First-principles data

Cd2BaS3 [#65] by AM05 (remark: without LO-TO splitting) => highest zone-center phonon frequency 291 cm⁻¹
AlTh [#63], +3.6% uniaxial deformation along [100] by GGA-PBEsol => lowest optical phonon at the zone centre (negative if imaginary) 74.97 cm⁻¹
wolframite-type scandium tantalate by HSE => calculated smallest direct gap 5.796 eV
Sn5S8Se2 [P-3m1] by r²SCAN+rVV10 (remark: doubtful: it includes the strain energy of another functional's geometry) => formation energy -0.54 eV per atom
BiK3Cl6 [#225] by r²SCAN => volume 35.4 Å³ per atom
B2 cobalt aluminide, biaxial ε∥ = -2%, (001) plane by WC => calculated band gap 0.00 eV [lab value: unstrained CoAl (Pm-3m): band gap = 0 eV (metallic, no gap)]
ordered TiSi0.5Ge0.5N2O [#1], biaxial ε∥ = -0.5%, (001) plane by GGA-PBE => hole mass (harmonic mean over directions) 1.849 m_e
V2ZrNbSi4 [#25] by GGA-PBE => density of states within about 0.2 eV of the Fermi level 0.692 states/eV per atom
SnAsGe2 [#25], at a pressure of 2 GPa by MS2 (remark: doubtful) => density of states within about 0.2 eV of the Fermi level 0.380 states/eV per atom
Co2SO5 [#5] by PBE+U => volume 12.9 Å³ per atom
6H-ZnS [P63mc], started as P63mc (form 2) by GGA-PBE => formation energy -0.80 eV per atom [lab value: ZnS (sphalerite, F-43m): formation enthalpy = -206 kJ/mol (298 K)]
PbSnO2 [#8] by r²SCAN+rVV10 (remark: doubtful: it includes the strain energy of another functional's geometry) => formation energy -1.24 eV per atom
BiAlO3 [Pmm2] by WC => volume 12.2 Å³ per atom
ZnSnO2 [#6], at a pressure of 1.5 GPa by DFT-LDA => calculated smallest direct gap 0.361 eV
Ni2Cl3Br [C2/m], +1% biaxial strain in the (001) plane by rev-vdW-DF2 (remark: doubtful) => mean electron effective mass 1.18 electron masses
MoNbS3Se, two-dimensional (2D) nanosheet, +1% equibiaxial in-plane strain by GGA-PBEsol => density of states within about 0.2 eV of the Fermi level 0.542 states/eV per atom, energy relative to the unstrained cell 2.463 meV/atom, mean in-plane stress, positive in tension 1.404 N/m
ordered In0.75Ga0.25Sb0.5As0.5 [#115] by GGA-PBEsol => density 5.613 g/cm³, mean distance to the nearest neighbour 2.650 Å, lattice constant a 4.384 Å, lattice constant c 24.86 Å, mean distance from the Sb site to its 4 nearest neighbours 2.750 Å
SrAl2TiO6 [R32] by GGA-PBEsol => calculated smallest direct gap 1.962 eV
MgKAs [#129] by r²SCAN => lowest optical phonon at the zone centre (negative if imaginary) 102.5 cm⁻¹
La2NCl3 [#72], biaxial ε∥ = +0.5%, (001) plane by GGA-PBEsol => longest distance from Cl to its first shell of neighbours 3.761 Å, strain normal to the (001) plane -0.247 %
SnTiBa2O6 [#225] by MACE-MPA-0 (machine-learned potential) => volume 13.8 Å³ per atom
silica [#141] by PBE0@PBE => calculated smallest direct gap 9.726 eV [lab value: SiO2 (P42/mnm): optical gap = 8.75 eV (single crystal, 290 K, optical absorption threshold)]
Cd2SSe [P63mc] by PET-MAD-S 1.6 (machine-learned potential) => volume 27.0 Å³ per atom
Al2ScIn3N6 [#157], -0.8% uniaxial deformation along [11-20] by GGA-PBE => volume 13.8 Å³ per atom